DFT results

1. rhombohedral zinc monoselenide (R3m): DFT (r2SCAN) hole conductivity effective mass (directional harmonic mean) 0.303 mₑ; vs measured: ZnSe (zincblende, F-43m): hole mass = 0.6 m_e
2. trigonal ordered Ge0.5Si0.5C (P3m1), at the lattice parameters of SnSiC2: DFT (PBEsol) lowest ω_opt(Γ) (< 0 if imaginary) 129.4 cm^-1, average electronic part of the relative permittivity 8.558, static refractive index n(0) averaged over directions 2.925, birefringence (ne − no) 0.082
3. orthorhombic CdLaLiP2 (Pmmm), at 10 GPa: DFT (r2SCAN) electronic density of states near the Fermi level (within about 0.2 eV) 0.180 states/eV per atom
4. cubic ordered Si0.375Ge0.625 (P-43m): MACE-MPA-0 (machine-learned potential) empirical-model Hv 6.546 GPa, isotropic aggregate VP 5.642 km s⁻¹, shear sound speed (polycrystalline) 3.208 km s⁻¹, θD from elastic constants 378.7 K
5. double perovskite Ba2CaMoO6: PET-OMat-S (machine-learned potential) volume per atom 15.2 Å³/atom; vs measured: volume = 14.71 Å³/atom (diffraction)
6. tetragonal FeInLi2O4 (I-4m2): SevenNet-0 (machine-learned potential) (remark: without LO-TO splitting) ω_max(Γ) 546 cm^-1
7. orthorhombic GePdPtSi (Pmn21): PW91 (remark: doubtful: it includes the strain energy of another functional's geometry) enthalpy of formation -0.51 eV per atom
8. CrFe3O6 (R3): PET-OMat-S (machine-learned potential) bulk modulus B0 190 GPa